We ran HSEsol on the (101) facet of InTe in I4/mcm (8.1 Å slab) and found that its calculated smallest direct gap is 0.968 eV. Experimentally, bulk InTe (tetragonal TlSe-type, I4/mcm) has a band gap of 0.4 eV (77 K, scanning tunnelling spectroscopy).